First-principles data

PBEsol gives RuIrCo$_3$ in Cm, #8 an energy of formation of 0.09 eV/atom.
PBEsol gives Si$_6$SnC$_5$ in P31m, #157 an energy of formation of 0.28 eV/atom.
PBEsol gives Cd$_2$AsCl in P3m1, #156 an energy of formation of -0.32 eV/atom.
r²SCAN predicts that V$_2$NbB$_3$ in P$\bar{3}$m1, #164 has an energy of formation of -0.52 eV/atom.
MACE-MPA-0 (machine-learned potential) predicts that CaZnC2O6 in R-3 has an energy of formation of -2.02 eV/atom.
PBEsol predicts that Na$_2$RuO$_3$ in C2/m, #12 (remark: doubtful: it includes the strain energy of another functional's geometry) has an energy of formation of -1.35 eV/atom.
PET-OMAD-S+D3(BJ) (machine-learned potential) predicts that cubic BAs has an energy of formation of -0.03 eV/atom.
PBE gives NiCu in P4/nmm, #129 (remark: doubtful: it includes the strain energy of another functional's geometry) an energy of formation of 0.03 eV/atom.
PBEsol predicts that In$_2$Ga$_4$As$_5$P in Cm, #8 has an energy of formation of -0.27 eV/atom.
SevenNet-l3i5 (machine-learned potential) predicts that La$_3$Al$_2$GaO$_9$ in P$\bar{3}$m1, #164 has an energy of formation of -3.08 eV/atom.
PBEsol gives Rb2LiAu3 in P-3m1 (remark: doubtful: it includes the strain energy of another functional's geometry) an energy of formation of -0.19 eV/atom.
MACE-MPA-0 (machine-learned potential) predicts that WPtNi in Imm2, #44 has an energy of formation of -0.25 eV/atom.
SevenNet-l3i5 (machine-learned potential) gives NbWMo in P3m1, #156 an energy of formation of -0.11 eV/atom.
PBE gives GeF$_2$ in P4$_1$2$_1$2, #92 (remark: doubtful: it includes the strain energy of another functional's geometry) an energy of formation of -2.08 eV/atom. Measurements on GeF2 (P212121) find a formation enthalpy of -157.3 kcal/mol (single crystal, 298 K, fluorine bomb calorimetry).
LDA gives HfZrNb$_2$O$_8$ in I$\bar{4}$2m, #121 (remark: doubtful: it includes the strain energy of another functional's geometry) an energy of formation of -3.30 eV/atom.
LDA gives Rh$_2$CoNiTi$_4$ in P4/mmm, #123 (remark: doubtful: it includes the strain energy of another functional's geometry) an energy of formation of -0.56 eV/atom.
PBE gives ordered Sn$_{0.625}$Si$_{0.25}$Ge$_{0.125}$ in I$\bar{4}$2m, #121 (remark: doubtful: it includes the strain energy of another functional's geometry) an energy of formation of 0.11 eV/atom.
PET-OMAD-S (machine-learned potential) gives Cs$_4$SnGeI$_7$Cl$_5$ in P1, #1 an energy of formation of -1.21 eV/atom.
r²SCAN+D3(BJ) predicts that ordered MoS$_{1.75}$Se$_{0.25}$ in Cm, #8 has an energy of formation of -1.02 eV/atom.
PBE+D3(BJ) predicts that Ti2Cl3Br3 in Cm has an energy of formation of -1.56 eV/atom.
PBEsol predicts that Zr$_2$TiSi$_3$O$_{12}$ in P2, #3 (remark: doubtful: it includes the strain energy of another functional's geometry) has an energy of formation of -3.02 eV/atom.
PBE predicts that ZrS3 in P21/m (remark: doubtful: it includes the strain energy of another functional's geometry) has an energy of formation of -1.26 eV/atom. Measurements on it find a formation enthalpy of -619.8 kJ/mol (powder, assessed value from Chemical Thermodynamics of Zirconium).
PET-OMat-S (machine-learned potential) gives TiHfCN in Pm, #6 an energy of formation of -1.39 eV/atom.
AM05 gives LiBiBa$_6$N$_2$ in P$\bar{6}$m2, #187 an energy of formation of -0.68 eV/atom.